DFT results

* ScNiNS (space group P4/mmm): DFT (PBEsol) density of states within about 0.4 eV of the Fermi level 0.492 states/eV per atom
* NaBeSb (space group P4/nmm): TASK hole mass (harmonic mean over directions) 0.290 m_e
* Sr₃TaN₃ (space group Cmcm): vdW-DF2 mean electron effective mass 0.83 electron masses
* Sr₂ZnF₆ (space group I4/mmm): DFT (PBEsol) formation energy -3.3 eV per atom
* CuSi2 (space group Fm-3m): DFT (r2SCAN) volume 15 Å³ per atom
* CrPt4NiP (space group P4/mmm): DFT (r2SCAN) volume 14 Å³ per atom
* Pb₃Cd₂S₃Te₂ (space group R3m): DFT (r2SCAN) volume 27 Å³ per atom
* Ga2Al4N3As3 (space group P3m1): DFT (PBEsol) density 4.361 g/cm³, mean distance to the nearest neighbour 2.075 Å, lattice constant a 3.561 Å, lattice constant c 17.82 Å, mean distance from the N site to its 4 nearest neighbours 2.057 Å
* Ni₃AgCu₂Al₂ (space group Pmmm): rMGGAC density of states within about 0.2 eV of the Fermi level 0.384 states/eV per atom
* ordered Ga₀.₈₇₅Al₀.₁₂₅N (space group Cm), external pressure of 8 GPa: GFN1-xTB (tight binding) volume 12 Å³ per atom
* Mn₃Ga (space group Fm-3m): LAK (remark: not the ground state) density of states within about 0.2 eV of the Fermi level 0.865 states/eV per atom, mean Fermi velocity 3.754 10⁵ m/s, spin polarisation near the Fermi level -60.23 %, largest spin moment on one atom 3.880 μB [measured: Mn3Ga (I4/mmm): ordered moment = 3 μB (powder, for Mn, neutron diffraction)]
* TiPdSi (space group Pnma): HSE03 calculated band gap 0.0 eV
* HfV₄CN₄ (space group R3m), cell parameters taken from HfNb₄CN₄: DFT (PBEsol) (remark: doubtful) mean distance to the nearest neighbour 2.123 Å, mean distance from the V site to its 6 nearest neighbours 2.219 Å
* SrGeF (space group R-3m): DFT-LDA transverse speed of sound in a polycrystal 2.833 km/s, elastic Debye temperature 346.5 K
* CdSn₃Se₄ (space group R-3m), R3m chemical order, 25% hetero-pairs: MACE-MPA-0 (machine-learned potential) bulk modulus 49 GPa
* CuIr₇ (space group Fm-3m), -3% biaxial strain parallel to (001), zero out-of-plane strain: OFR2 (remark: doubtful: the average over energy may be far from the value at the Fermi level itself, and can even change the other way) density of states within about 0.2 eV of the Fermi level 1.225 states/eV per atom